[PBEsol] tetragonal CsOTe2Ti2 (P4/mmm): shear elastic modulus = 34 GPa, Young's modulus of elasticity = 84 GPa
[band alignment (HSE06, as a correction to r²SCAN)] monoclinic GdO4Ta (P21/c), (100) surface plane (remark: about 1.4 eV less on a face of like energy): CBO with respect to cubic SiC (HSE06) = 3.02 eV
[r²SCAN+rVV10] hexagonal KNbTe2 (P63/mmc), (0001) surface plane (remark: may be polar): surface energy σ = 0.86 J/m^2
[the study of adsorption in BEEF-vdW (on RPBE's structures)] cubic MgPt2Sn3 (Pn-3m), (111) surface plane, slab: large: BEEF-vdW ensemble uncertainty in the O adsorption energy = 0.65 eV, BEEF-vdW ensemble spread in ΔE_ads(CO) = 0.15 eV, BEEF-vdW ensemble spread of the difference between the O* and CO* binding energies = 0.76 eV
[learned potential, on a structure that it relaxed and DFT didn't] trigonal Ag2CuPt3 (P-31m), (0001) surface plane: MLIP adsorption energy of O (MLIP-relaxed structure, no DFT relaxation) = 1.78 eV, MLIP adsorption energy of OH at the MLIP-relaxed geometry, without DFT relaxation = 0.81 eV, O adsorption energy minus OH adsorption energy from a machine-learned potential (geometry optimised with that potential, not DFT) = 0.97 eV
[r2SCAN] Be8Se3S5 (P3m1), (11-21) surface (remark: may be polar): surface energy σ = 0.66 J/m^2
[HSE06] orthorhombic Ca3SnTe4 (Cmmm): formation energy from the elements = -1.43 eV/atom
[r²SCAN+U] triclinic BeO48W12Y11 (P1): ρ = 7.16 g/cm^3, energy relative to the most stable decomposition products = 85 meV/atom
[r2SCAN] monoclinic Al23Ge6O48Ru (Pm): shear elastic modulus = 102 GPa, Young's modulus of elasticity = 259 GPa
[r2SCAN] cubic BaO3Ti: mean atomic volume = 12.7 Å³/atom [experimental value: volume = 12.86 Å³/atom (diffraction)]
[r2SCAN] orthorhombic N3V2Zr (Immm): total magnetic moment per atom = 0.00 μB/atom
[the study of doping limits (r²SCAN, against HSE06's band edges)] monoclinic CuGaOS (P21/c): E_C − E_F at the n-type doping limit = 0.51 eV, E_F − E_V at the p-type doping limit = -0.21 eV
[r2SCAN] tetragonal Pt2Si3 (P-4m2): ρ = 8.96 g/cm^3, energy relative to the most stable decomposition products = 291 meV/atom, E_coh per atom = 5.33 eV/atom, DOS at E_F = 0.34 per eV per atom
[r2SCAN] orthorhombic Ga7Sn8Ti20 (Cmcm), species: N2: −ΔE_rxn for N2 uptake = 7.68 eV per molecule, N2 mass uptake (step 1) = 1.0 %
[r2SCAN] rhombohedral O2PbY (R-3m): bulk modulus B = 104 GPa
[band alignment in G0W0 (on r²SCAN's bands)] orthorhombic O3SeSr (Pnma), (210) surface plane (remark: the crystal distorts in a learned potential): G₀W₀ ionization energy (IE) of the lowest-energy facet = 7.89 eV, electron affinity χ of the lowest-energy surface from G_0W_0 = 1.00 eV
[RPBE] tetragonal Cu2Ge5Ni13 (P4/m), (001) surface plane, slab: large: RPBE adsorption energy of H = -0.63 eV, RPBE adsorption energy of Cl = -1.72 eV, ΔE_H* − ΔE_Cl* (RPBE) = 1.09 eV
[r2SCAN] triclinic Ca12GeHf5O24 (P-1), (110) surface plane, alt. termination: surface energy σ = 1.03 J/m^2
[HSE06+D3] rhombohedral BiRbS2 (R-3m): total magnetic moment per atom = 0.00 μB/atom
[r2SCAN] hexagonal GaIr3 (P63/mmc), (11-20) surface plane: surface energy σ = 1.94 J/m^2
[HSE06+D3] tetragonal Al3CsSb2Te2 (I-4m2): calculated E_g^dir = 1.82 eV, bandgap calculated with spin–orbit coupling (SOC) = 1.57 eV, ρ = 4.69 g/cm^3, energy relative to the most stable decomposition products = 24 meV/atom
[r2SCAN] hexagonal In2Pt3 (P63/mmc), (10-13) surface plane: surface energy σ = 1.31 J/m^2
[HSE06] orthorhombic Cu2SiTe4Zn (Pna21): total magnetic moment per atom = 0.00 μB/atom
[HSE06] monoclinic AlGaS3 (Cc): calculated electronic band gap = 3.44 eV
[r2SCAN] Sc6Nb2C7 (Fm-3m): formation energy from the elements = -0.66 eV/atom
[r²SCAN+rVV10] scheelite O4ScV: ρ = 4.29 g/cm^3, energy relative to the most stable decomposition products = 9 meV/atom, E_coh per atom = 6.58 eV/atom [experimental value: O4ScV (I41/amd): density = 3600 kg/m³, or 3.6 g/cm³]
[r2SCAN] trigonal Cr2S7Ta2 (P3), (01-11) surface plane: surface energy σ = 0.55 J/m^2
[r²SCAN+U] TiTaVO6 (P42nm): ρ = 6.38 g/cm^3, energy relative to the most stable decomposition products = 4 meV/atom
[r²SCAN+rVV10] triclinic Re2SSe3 (P-1): ρ = 8.71 g/cm^3, energy relative to the most stable decomposition products = 25 meV/atom, E_coh per atom = 5.03 eV/atom
[r²SCAN+rVV10] monoclinic Se3Ta (P21/m), (10-2) surface plane: surface energy σ = 0.28 J/m^2
[r2SCAN] rhombohedral Bi5Ir3Mo12O48 (R3): ρ = 4.26 g/cm^3, energy relative to the most stable decomposition products = 37 meV/atom, E_coh per atom = 5.28 eV/atom
[HSE06] HgHf2S4 (P-3m1): calculated E_g^dir = 0.90 eV, bandgap calculated with spin–orbit coupling (SOC) = 0.45 eV